DFT results

Crystal, Symmetry, Functional, Heat of formation [eV/atom], experiment
CaMg2Cd2, "P4/mbm, tetragonal", DFT-PBE, -0.14, -
Sr2GaSbO6, R3, hybrid DFT (HSE06), -2.22, -
CsCo2TaSe6, "Cm, monoclinic", DFT (r2SCAN), -0.74, -
IrO2, I4/m, DFT (r2SCAN), -0.80, "IrO2 (P42/mnm): formation enthalpy -243 kJ/mol (298 K, Barin thermochemical tables)"
ThZrTe2, P4/mmm, r2SCAN+rVV10, -1.04, -
TmZn5, "P6/mmm, hexagonal", DFT (r2SCAN), -0.32, -
K4AgBr5, "I4/m, tetragonal", r2SCAN+rVV10, -1.64, -
Mo2TcH, "P-3m1, trigonal", DFT-PBEsol, 0.08, -
Na2O2, "P-62m, hexagonal", DFT (r2SCAN), -1.20, formation enthalpy -505 kJ/mol (298 K)
Ca2Mg3Zn, P63/mmc, DFT (r2SCAN), -0.16, -
Ti3PdO, Pm-3m, DFT (r2SCAN), -1.39, -
ZnThN2, "Cmc2_1, orthorhombic", r2SCAN+rVV10, -1.12, -